Compound & Symmetry & System & Functional & Remark & Result & lab value \\
\hline
AgSb$_3$ & Pm$\bar{3}$m & - & PBE & - & average DOS within approximately ±0.4 eV of the Fermi level 0.627 states/eV per atom & - \\
HfZr5N6 & C2/m & F substituting for N (next to 2 Hf and 4 Zr), 16.7% F & PW91 & - & average DOS within approximately ±0.4 eV of the Fermi level 0.369 states/eV per atom & - \\
Fe (iron) & Fm$\bar{3}$m & Ni substitutional, substituted fraction x = 1/27 & PBEsol & doubtful & average DOS within approximately ±0.4 eV of the Fermi level 1.616 states/eV per atom & - \\
Fe$_4$Co$_3$Pd & Im$\bar{3}$m & neutral Co monovacancy, supercell size: 32 atoms & PBE & doubtful & average DOS within approximately ±0.4 eV of the Fermi level 0.898 states/eV per atom; spin polarization around the Fermi energy -65.56 % & - \\
MnSnO$_3$ (manganese metastannate) & R3c & Ga replacing Sn, substituted fraction x = 1/8 & PBEsol & doubtful & average DOS within approximately ±0.4 eV of the Fermi level 0.195 states/eV per atom; spin polarization around the Fermi energy -7.66 % & - \\
A15 Mo$_3$Ir & - & - & rSCAN & - & average DOS within approximately ±0.4 eV of the Fermi level 1.042 states/eV per atom & - \\
WHfS$_4$ & P$\bar{6}$m2 & P replacing S (next to 3 Hf), dopant: P, 6.25% & PBE+D3(BJ) & doubtful & average DOS within approximately ±0.4 eV of the Fermi level 0.218 states/eV per atom & - \\
W2B & I4/mcm & - & optB88-vdW & - & average DOS within approximately ±0.4 eV of the Fermi level 0.555 states/eV per atom & - \\
SnGe$_6$Si & P3m1 & neutral Ge interstitial, supercell size: 32 atoms & GFN1-xTB (tight binding) & - & average DOS within approximately ±0.4 eV of the Fermi level 0.177 states/eV per atom & - \\
Al$_2$NP & R$\bar{3}$m & - & WC & - & average DOS within approximately ±0.4 eV of the Fermi level 0.197 states/eV per atom & - \\
Sn$_9$Si$_7$ & Cmm2 & - & PBEsol+D3(BJ) & - & average DOS within approximately ±0.4 eV of the Fermi level 0.076 states/eV per atom & - \\
Fe4Co & I4/m & neutral O interstitial, 25-atom cell & revPBE & - & average DOS within approximately ±0.4 eV of the Fermi level 0.662 states/eV per atom; spin polarization around the Fermi energy -19.02 %; total magnetization of the cell 59.95 Bohr magnetons; largest local magnetic moment (spin contribution) 2.651 Bohr magnetons & - \\
Cu$_2$STe & P4mm & - & r²SCAN+D4 & - & average DOS within approximately ±0.4 eV of the Fermi level 0.535 states/eV per atom & - \\
TiSi (titanium monosilicide) & Cmmm & Nb replacing Ti, 1-in-16 doping, with +1.2% equibiaxial strain parallel to (100) & PBE & - & average DOS within approximately ±0.4 eV of the Fermi level 0.577 states/eV per atom & - \\
Hf$_7$ZrCN$_7$ & P1 & neutral N monovacancy (site 1 of 7), supercell size: 32 atoms & PBE & - & average DOS within approximately ±0.4 eV of the Fermi level 0.253 states/eV per atom & - \\
Mg$_5$AgAuZn$_5$ & Pm & - & PBE & doubtful & average DOS within approximately ±0.4 eV of the Fermi level 0.321 states/eV per atom & - \\
hexagonal CMoN2Nb2 & P-6m2 & - & PBEsol & - & average DOS within approximately ±0.4 eV of the Fermi level 0.303 states/eV per atom & - \\
TiTaSi$_4$ & F222 & Ge replacing Si (14-fold site), substituted fraction x = 1/24 & r²SCAN+rVV10 & - & average DOS within approximately ±0.4 eV of the Fermi level 0.261 states/eV per atom & - \\
TaW$_2$ZrSe$_6$S$_2$ & Pm & - & PBE+D3(BJ) & - & average DOS within approximately ±0.4 eV of the Fermi level 0.523 states/eV per atom; energy of mixing ΔE$_{mix}$ (reference states: TaW$_2$ZrS$_8$ and TaW$_2$ZrSe$_8$, both in space group Pmm2) 9.132 meV per atom & - \\
HfZrTiN$_3$ & P3m1 & neutral N monovacancy (next to 3 Ti and 3 Zr), supercell size: 24 atoms & LDA & - & average DOS within approximately ±0.4 eV of the Fermi level 0.374 states/eV per atom & - \\
TiSiCSn & P3m1 & - & PBEsol & - & average DOS within approximately ±0.4 eV of the Fermi level 0.824 states/eV per atom; spin polarization around the Fermi energy 19.13 %; largest local magnetic moment (spin contribution) 1.107 Bohr magnetons & - \\
NbSe2 & - & sheet, under +0.5% of biaxial strain in its plane & GFN1-xTB (tight binding) & - & average DOS within approximately ±0.4 eV of the Fermi level 1.059 states/eV per atom & - \\
ZrTiSi$_4$ & F222 & As replacing Si (next to 9 Si, 2 Ti and 3 Zr), dopant: As, 6.25% & WC & - & average DOS within approximately ±0.4 eV of the Fermi level 0.309 states/eV per atom & - \\
AcN (actinium nitride) & P6$_3$mc & Si replacing N, dopant: Si, 16.7% & r2SCAN & doubtful: a missing or small moment may come from starting with too little spin, or none & average DOS within approximately ±0.4 eV of the Fermi level 0.644 states/eV per atom & - \\
Ta$_3$Nb$_3$Fe$_7$ & R3m & - & PBE & - & average DOS within approximately ±0.4 eV of the Fermi level 1.057 states/eV per atom; spin polarization around the Fermi energy -6.36 %; largest local magnetic moment (spin contribution) 1.433 Bohr magnetons & - \\
AgCuAl & Imm2 & Cd replacing Al, dopant: Cd, 20% & PBEsol & - & average DOS within approximately ±0.4 eV of the Fermi level 0.228 states/eV per atom & - \\
Sn$_2$GeSi & R3m & neutral Si on the Sn site (next to 1 Si and 3 Sn), supercell size: 28 atoms & PBE & - & average DOS within approximately ±0.4 eV of the Fermi level 0.199 states/eV per atom & - \\
TaW2N3 & P-6m2 & C substituting for N (next to 6 W), 1 in 12 & rVV10 & - & average DOS within approximately ±0.4 eV of the Fermi level 0.427 states/eV per atom & - \\
CuAu-type NaBi & - & - & r2SCAN & - & average DOS within approximately ±0.4 eV of the Fermi level 0.357 states/eV per atom & - \\
InMnO$_3$ & P6$_3$/mmc & - & r2SCAN & not the ground state & average DOS within approximately ±0.4 eV of the Fermi level 0.097 states/eV per atom; spin polarization around the Fermi energy 94.25 %; largest local magnetic moment (spin contribution) 3.268 Bohr magnetons & InMnO3 (hexagonal manganite, P63cm): ordered moment = 3.25 μB (for Mn, 1.5 K, neutron powder diffraction) \\
Ta$_3$Ga$_2$ & P4/mbm & Pb replacing Ga, substituted fraction x = 1/12 & PBE & - & average DOS within approximately ±0.4 eV of the Fermi level 0.361 states/eV per atom & - \\
TaTiAl$_8$ & P2/m & Ga replacing Al (site 1 of 4), substituted fraction x = 1/32 & r²SCAN+SOC & - & average DOS within approximately ±0.4 eV of the Fermi level 0.473 states/eV per atom & - \\